Calculated properties

When Ti2V3Rh (space group R-3m, rhombohedral) is calculated with HSE06, the calculated band gap E_g is 0.00 eV.
When NaLiCrO4 (space group I-4, tetragonal) is calculated with PBEsol, the calculated band gap E_g is 2.98 eV.
We ran LDA on C12Cl8N4S2 (space group C2/m, monoclinic) (at 3 GPa) (remark: doubtful: the gap is so narrow that the bands may be crossed or inverted) and found that its calculated band gap E_g is 0.06 eV.
When Li5CoSeO2 (space group P4/mmm) is calculated with GW (G0W0@HSE06), the calculated band gap E_g is 1.88 eV.
When Ag3CuBr8 (space group R-3m, rhombohedral) (at 4 GPa) is calculated with LDA, the calculated band gap E_g is 0.00 eV.
We ran HSE06 on CdGe2O2Cl2 (space group C2/m) (on the lattice of CdSn2O2Cl2) and found that its calculated band gap E_g is 3.47 eV.
We ran rev-vdW-DF2 on CH4N2Se (space group P4/nmm, tetragonal) and found that its calculated band gap E_g is 3.55 eV.
When zinc zirconate (space group R3c, rhombohedral) (on the lattice of ZnTiO3) is calculated with PBEsol, the calculated band gap E_g is 4.14 eV.
We ran SCAN on C4O2Te4 (space group P2_1/c, monoclinic) and found that its calculated band gap E_g is 1.76 eV.
When ScICl (space group P1, triclinic) is calculated with r2SCAN+rVV10, the calculated band gap E_g is 0.00 eV.
When zirconium(IV) telluride (space group P6_3mc, hexagonal) (+3.6% uniaxial strain along [11-20], other dimensions held) is calculated with r2SCAN+D3(BJ), the calculated band gap E_g is 0.00 eV.
We ran r2SCAN on Zr8NiPdGa2 (space group P422, tetragonal) and found that its calculated band gap E_g is 0.00 eV.
When Cr3PtAu4 (space group P2/m, monoclinic) (-1.2% uniaxial strain along [100]) is calculated with HSE06, the calculated band gap E_g is 0.00 eV.
When sodium metatantalate (space group Pnma, orthorhombic) (at 3 GPa) is calculated with GLLB-SC, the calculated band gap E_g is 4.74 eV. In the lab, NaTaO3 (orthorhombic perovskite, Pnma) at ambient pressure shows a band gap of 4.0 eV.
We ran r2SCAN+rVV10 on WNbSeTe3 (space group P3m1, trigonal) and found that its calculated band gap E_g is 0.00 eV.
When MgMnSe2 (space group P-4m2, tetragonal) is calculated with TPSSh, the calculated band gap E_g is 2.06 eV.
When In3Ag2Co2Sb3 (space group P3m1, trigonal) is calculated with PBEsol+DMFT, the calculated band gap E_g is 0.00 eV.
We ran HSE06 on CuCrO2 (space group P63/mmc) (spins up-down-up-down) and found that its calculated band gap E_g is 3.27 eV. Experimentally, CuCrO2 (R-3m) has a band gap of 3.2 eV.
We ran HSE06+D3(BJ) on C3H20N4S10 (space group Fmm2) and found that its calculated band gap E_g is 2.50 eV.
When ZnSbAs (space group P3m1, trigonal) (-3% biaxial strain in the (0001) plane) is calculated with r2SCAN, the calculated band gap E_g is 0.00 eV.
We ran optB86b-vdW on GeBi2S2Te2 (space group Pmm2, orthorhombic) (at 2 GPa) and found that its calculated band gap E_g is 0.00 eV.
When monoclinic Cu2SiS3 (space group Cc) (+1.8% shear strain between [100] and [010]) is calculated with r2SCAN, the calculated band gap E_g is 1.61 eV. When unstrained Cu2SiS3 (Cc) is measured, the band gap is 2.56 eV (powder).
When MgNi2Al (space group P4/mmm, tetragonal) is calculated with PBEsol+DMFT, the calculated band gap E_g is 0.00 eV.
When AgPd2Zn (space group Fm-3m, cubic) is calculated with HSEsol, the calculated band gap E_g is 0.00 eV.